DFT results

* TiFe4Ir (space group F-43m), -1.2% uniaxial strain along [001]: DFT (PBEsol) net magnetization 1.1 μB per atom
* NiCoFe2Pd (space group P4mm): DFT (PBEsol) electronic density of states near the Fermi level (within about 0.2 eV) 0.958 states/eV per atom, spin polarisation near the Fermi level -62.23 %, largest on-site spin moment 2.897 Bohr magnetons
* Ni2BiSbO8 (space group Imm2): r2SCAN+rVV10 electronic density of states near the Fermi level (within about 0.4 eV) 0.110 states/eV per atom, spin polarisation near the Fermi level 94.62 %, largest on-site spin moment 1.052 Bohr magnetons
* ZrCr2B4 (space group Immm), on the lattice of TaCr2B4: DFT (PBEsol) (remark: doubtful: the average over energy may be far from the value at the Fermi level itself, and can even change the other way) electronic density of states near the Fermi level (within about 0.2 eV) 0.581 states/eV per atom
* ZrSiS4 (space group I41/amd): hybrid DFT (HSE06) C33 238.7 GPa, C44 51.47 GPa, VRH Poisson's ratio 0.286, isotropic aggregate V_P 6.721 km s⁻¹, transverse acoustic velocity v_T in polycrystalline form 3.678 km s⁻¹, elastic Debye temperature θ_D 442.2 K
* AlTlCu2Se4 (space group Aem2): TM (remark: doubtful: it includes the strain energy of another functional's geometry) heat of formation -0.3 eV atom⁻¹
* Ga2AgCuMn4 (space group Pm): DFT (r2SCAN) (remark: doubtful: the run may have ended in a false, metastable or unconverged electronic or spin state) mass density 8.722 g/cm3, mean NN distance 2.429 Å, cell parameter a 3.795 Å, lattice parameter b 3.790 Å, c-axis length 7.024 Å, conventional-cell β 90.00 deg
* TaMoFe4 (space group P-3m1): PBEsol+DMFT maximum dynamically screened moment of a d shell in the paramagnetic state 0.512 Bohr magnetons, largest instantaneous d-shell magnetic moment 1.866 Bohr magnetons, mass enhancement m*/m 1.562
* ZrSn3S5Te3 (space group P3m1), at 1.5 GPa: rev-vdW-DF2 mean atomic volume 25 A^3/atom
* Hg6Cd4TeS3Se6 (space group Pm): DFT (PBEsol) theoretical band gap 0.0 eV
* SnSi8C (space group R3m): SCAN (remark: doubtful: it includes the strain energy of another functional's geometry) heat of formation 0.3 eV atom⁻¹
* Sb3Al2N3P2 (space group Cm): DFT (r2SCAN) mean atomic volume 20 A^3/atom
* Ta2Ru3 (space group C2/m): BEEF-vdW (remark: doubtful: it includes the strain energy of another functional's geometry) heat of formation -0.1 eV atom⁻¹
* TiSr3GeO7 (space group I4mm): rigid-ion Morse (force field) (remark: without LO-TO splitting) ω_max(Γ) 716 cm-1
* MoNi7 (space group Fm-3m): MACE-MPA-0 (machine-learned potential) isotropic aggregate V_P 6.067 km s⁻¹, transverse acoustic velocity v_T in polycrystalline form 3.102 km s⁻¹, elastic Debye temperature θ_D 459.3 K
* Hg2RaP2 (space group P-3m1): r2SCAN+rVV10 (remark: doubtful: it includes the strain energy of another functional's geometry) heat of formation -0.4 eV atom⁻¹
* Co2RhTa (space group P4/mmm): PET-OMat-S (machine-learned potential) heat of formation -0.3 eV atom⁻¹
* Zr2CoSb (space group P21/m): PBEsol+DMFT maximum dynamically screened moment of a d shell in the paramagnetic state 0.150 Bohr magnetons, largest instantaneous d-shell magnetic moment 1.463 Bohr magnetons, mass enhancement m*/m 1.129
* TaNbCN (space group C2): SevenNet-l3i5 (machine-learned potential) bulk modulus B_0 292 GPa
* MgTi2O4 (space group Fd-3m), -1.2% biaxial strain in the (111) plane: GFN1-xTB (tight binding) mean atomic volume 9 A^3/atom
* CoSn8 (space group P-62m): hybrid DFT (HSE06) theoretical band gap 0.0 eV
* Be4MgTe5 (space group I-4m2), on the lattice of Be4CdTe5: DFT (PBEsol) theoretical band gap 1.8 eV
* Mg2Pb4Se5Te (space group P-3m1): B3LYP mean atomic volume 29 A^3/atom
* InSb (space group Cmcm), [010], [100] shear strain component = +4.5%: DFT (PBEsol) electronic density of states near the Fermi level (within about 0.4 eV) 0.392 states/eV per atom, τ_shear 1.239 GPa
* face-centered cubic Ta: DFT (PBEsol) mean atomic volume 18 A^3/atom; vs measured: Ta (P-421m): volume 18.44 Å³/atom (295 K, diffraction)
* In5Zr4Zn (space group P4/mmm): PET-OMAD-S (machine-learned potential) mean atomic volume 21 A^3/atom
* MnPd4Cu3Ni (space group Fmm2), at 6 GPa: hybrid DFT (HSE06) net magnetization 0.6 μB per atom
* Bi2Sn2Ca (space group R-3m), -3% biaxial strain in (10-10), no Poisson relaxation: hybrid DFT (HSE06) theoretical band gap 0.0 eV
* CoPt2Sc (space group P4/mmm): vdW-DF2 mean atomic volume 16 A^3/atom
* HgCd2BeS4 (space group I-42m): MN15 theoretical direct band gap 3.585 eV, median optical excitation energy 8.344 eV
* SrRhO6Br (space group P312), on the lattice of SrRhO6I: hybrid DFT (HSE06) (remark: doubtful: two programs disagree under PBEsol) theoretical direct band gap 2.652 eV
* Ge3C2 (space group I-4m2), at p = 6 GPa: GFN1-xTB (tight binding) electronic density of states near the Fermi level (within about 0.2 eV) 0.295 states/eV per atom